{"formula": "Li", "sg": "Im-3m", "case": "-0.8% biaxial strain in the (001) plane", "xc": "WC", "electronic density of states near the Fermi level (within about 0.2 eV) [states/eV per atom]": 0.479, "avg. Fermi velocity vF [10⁵ m/s]": 8.414, "direction-averaged Drude plasma frequency [eV]": 6.728, "intraband plasma energy for polarisation parallel to the basal plane [eV]": 6.736, "free-carrier plasma energy in the c direction [eV]": 6.713, "ρ0λ averaged over transport directions [10⁻¹⁶ Ω m²]": 9.433, "measured": "unstrained Li (Im-3m): plasma energy = 6.4 eV (by fitting optical data), plasma energy = 6.4 eV (Drude fit to optical data)"}
{"formula": "B2 NiGa", "sg": "Pm-3m", "xc": "DFT-PBEsol", "electronic density of states near the Fermi level (within about 0.2 eV) [states/eV per atom]": 0.425, "avg. Fermi velocity vF [10⁵ m/s]": 7.037, "arithmetic mean of the Voigt and Reuss shear moduli [GPa]": 48.50, "E_VRH [GPa]": 133.3, "elastic stiffness constant C11 [GPa]": 198.8, "elastic stiffness constant C12 [GPa]": 165.5}
{"formula": "AlB2-type magnesium diboride", "sg": "P6/mmm", "case": "+1.6% uniaxial strain along [0001]", "xc": "vdW-DF-cx", "electronic density of states near the Fermi level (within about 0.2 eV) [states/eV per atom]": 0.239, "avg. Fermi velocity vF [10⁵ m/s]": 8.228, "total energy per atom referenced to zero strain [meV per atom]": 2.326, "uniaxial stress (+ tensile, − compressive) [GPa]": 4.257}
{"formula": "LiPt7", "sg": "Fm-3m", "xc": "PBE+SOC", "electronic density of states near the Fermi level (within about 0.2 eV) [states/eV per atom]": 1.113}
{"formula": "TiAgAl2 intermetallic", "sg": "I-4m2", "xc": "DFT-PBEsol", "electronic density of states near the Fermi level (within about 0.2 eV) [states/eV per atom]": 0.761, "avg. Fermi velocity vF [10⁵ m/s]": 3.801, "arithmetic mean of the Voigt and Reuss shear moduli [GPa]": 53.66, "E_VRH [GPa]": 139.1, "elastic stiffness constant C11 [GPa]": 169.9, "elastic stiffness constant C12 [GPa]": 95.86}
{"formula": "AuCuSn2 intermetallic", "sg": "P-3m1", "xc": "DFT (r2SCAN)", "electronic density of states near the Fermi level (within about 0.2 eV) [states/eV per atom]": 0.300, "avg. Fermi velocity vF [10⁵ m/s]": 12.00}
{"formula": "palladium gold gallium antimonide PdAuGaSb", "sg": "P3m1", "xc": "DFT (r2SCAN)", "electronic density of states near the Fermi level (within about 0.2 eV) [states/eV per atom]": 0.326, "avg. Fermi velocity vF [10⁵ m/s]": 8.802}
{"formula": "ZrTaCu2 intermetallic", "sg": "P-6m2", "xc": "r2SCAN+SOC", "electronic density of states near the Fermi level (within about 0.2 eV) [states/eV per atom]": 0.585}